{"formula": "SrCaAu2P2", "sg": "Imm2, #44", "xc": "DFT-r2SCAN", "volume [Å³ per atom]": 22.0}
{"formula": "B3N2As", "sg": "P3m1, #156", "xc": "DFT-HSE06", "density of states within about 0.2 eV of the Fermi level [states/eV per atom]": 0.050}
{"formula": "ZnHOF", "sg": "Pmn2_1, #31", "xc": "DFT-HSE06", "calculated band gap [eV]": 4.86, "expt.": "ZnHOF (Pna21): optical gap 3.25 eV (298 K, indirect transition assumed in Tauc analysis, UV-Vis Tauc plot)"}
{"formula": "Rb2Ga2SiGe", "sg": "P-6m2, #187", "case": "(0001) biaxial strain, ε = +2%", "xc": "DFT (LDA)", "volume [Å³ per atom]": 28.9}
{"formula": "W2CuPt", "sg": "P4/mmm, #123", "xc": "DFT-r2SCAN", "remark": "without LO-TO splitting", "highest zone-center phonon [cm⁻¹]": 203}
{"formula": "Ta3Cr", "sg": "Immm, #71", "case": "same cell size and shape as V3Cr", "xc": "DFT-PBEsol", "lowest optical phonon at the zone centre (negative if imaginary) [cm⁻¹]": 169.1}
{"formula": "RuIn3", "sg": "P4_2/mnm, #136", "case": "(110) biaxial strain, ε = +2.4%", "xc": "DFT-PBEsol", "energy relative to the unstrained cell [meV/atom]": 13.45, "mean in-plane stress, positive in tension [GPa]": 3.927}
{"formula": "Ba6Co2NiGe3", "sg": "Cm, #8", "xc": "DFT-r2SCAN", "remark": "doubtful", "highest zone-centre vibration of the computed cell [cm⁻¹]": 187.8, "energy of mixing from Ba2NiGe and Ba2CoGe in the R3m structure [meV/atom]": -9.754}
{"formula": "WSSe", "sg": "R3m, #160", "case": "(0001)-plane biaxial strain: +1.5%, cell clamped out of plane", "xc": "r²SCAN+D3(BJ)", "remark": "without LO-TO splitting", "highest zone-center phonon [cm⁻¹]": 417, "expt.": "WSSe (P3m1): highest zone-centre phonon 422 cm⁻¹ (film, 1 layer, 10 K, Raman)"}
{"formula": "NbIrTiAl", "sg": "F-43m", "xc": "OFR2", "remark": "not the ground state", "magnetic moment [μB per atom]": 0.70}
{"formula": "ZnSe", "sg": "R3m, #160", "xc": "DFT-HSE06", "calculated band gap [eV]": 2.37, "expt.": "ZnSe (F-43m): band gap 2.7 eV (p-type)"}
{"formula": "cotunnite-type ZrO2", "xc": "DFT-r2SCAN", "remark": "doubtful: two programs disagree under PBEsol", "formation energy [eV per atom]": -3.66, "expt.": "ZrO2 (α, monoclinic, P21/c): formation enthalpy -263.04 kcal/mol, or -3.8022 eV/atom (single crystal, 298.15 K)"}